Computed values

- ZrMoN (P4/nmm), dilute Mg solute: r²SCAN enthalpy of dissolution per Mg atom -0.41 eV, ΔH_sol(Mg) at saturation 1.15 eV, misfit volume of Mg -2.2 Å3
- ScInSe3 (R3m), (10-14) surface: r2SCAN+rVV10 surface formation energy 0.68 J m⁻²
- Cu2CdSiTeSe3 (Cm), (0 0 1) face: band alignment (HSE06, as a correction to r2SCAN+rVV10) (remark: from the mean of two faces 0.3 eV apart) minimum band offset relative to silicon (HSE06) -0.28 eV, HSE06 valence band offset E_v(Si) − E_v(material) for the most stable surface -0.28 eV, ΔE_c relative to Si (HSE06, lowest-energy surface) 0.57 eV
- CsYHgTe3 (Cmcm), temperature: 300, doping: 20: a constant relaxation time in r2SCAN with spin-orbit coupling Seebeck coefficient at room temperature and an electron concentration of 10²⁰ cm⁻³ in the constant relaxation time approximation -87 μV/K, p-type Seebeck coefficient S (CRTA, p = 10²⁰ cm⁻³, T = 300 K) 84 μV/K
- Sr3Nb4O12 (Im-3m): r²SCAN V/N 13.5 Å³ per atom
- BaYCuS3 (Cmcm): r2SCAN+rVV10 shear modulus μ 34 GPa, Young's modulus (Y) 87 GPa
- Pd7TlGe2 (C2/m): r²SCAN ρ_calc 11.57 g cm⁻³, energy above the lowest-energy combination of other phases 44 meV atom⁻¹, atomisation energy per atom 4.23 eV/atom, DOS(E_F) 0.39 per eV per atom
- Zn2BeO3 (Cmc21), neutral vacancy on the Zn sublattice: r2SCAN+rVV10 vacancy-induced change in total magnetic moment 2 μB
- YMgCu4 (F-43m), (2 1 0) face: r²SCAN surface formation energy 1.54 J m⁻²
- CaBe2Ge2 (P4/nmm): r²SCAN net magnetization 0.00 μ_B/atom
- PrNiBi2 (P4/nmm), (001) surface, no spin: r²SCAN surface formation energy 0.71 J m⁻²
- PbOs2O6 (P-31m): r²SCAN net magnetization 0.00 μ_B/atom
- Ce2Mn3Cu9P7 (P-6): r²SCAN (remark: the magnetic order is undecided) maximum local magnetic moment 3.91 μB, spontaneous magnetization 0.00 T, magnitude of the spin polarisation of the Fermi-level density of states 0.00 %, ferromagnetic stabilization energy relative to the lowest competing magnetic order -89 meV per magnetic atom
- CaNiIn4 (Pmma): r²SCAN V/N 22.5 Å³ per atom; vs experiment: CaNiIn4 (Cmcm): volume = 22.13 Å³/atom (diffraction)
- Na4CuTeO6 (P2/c): r²SCAN (remark: the magnetic order is undecided) maximum local magnetic moment 0.66 μB, spontaneous magnetization 0.08 T, ferromagnetic stabilization energy relative to the lowest competing magnetic order -1 meV per magnetic atom
- LuGaGe2 (P4/mmm): r²SCAN ρ_calc 8.64 g cm⁻³, energy above the lowest-energy combination of other phases 105 meV atom⁻¹, atomisation energy per atom 4.09 eV/atom, DOS(E_F) 0.35 per eV per atom
- Sc3Ir2In3 (P-62m): r²SCAN ρ_calc 9.09 g cm⁻³, energy above the lowest-energy combination of other phases 12 meV atom⁻¹, atomisation energy per atom 4.95 eV/atom, DOS(E_F) 0.59 per eV per atom
- zirconium digermanide (ZrGe2) (Cmcm), P interstitial: r²SCAN (remark: sensitive to the k-mesh) binding energy E_b of one inserted P atom -3.76 eV
- CuGa5Se8 (C2): r²SCAN bulk modulus 45 GPa
- NaCu7Ga8O16 (P1), (1 0 0) face: r²SCAN surface formation energy 0.95 J m⁻²
- titanium monoxide (TiO) (Fm-3m), (1 0 0) face: r²SCAN work function 1.89 eV; vs experiment: TiO (phase not stated): work function = 4.7 eV (photoemission spectroscopy)
- HfZrTi2As2 (I4mm): r²SCAN V/N 17.5 Å³ per atom
- BaPd2Ga (Pnma), (1 0 1) face: r2SCAN+rVV10 work function 2.22 eV
- Y3In (Pm-3m): r²SCAN formation energy from the elements -0.34 eV/atom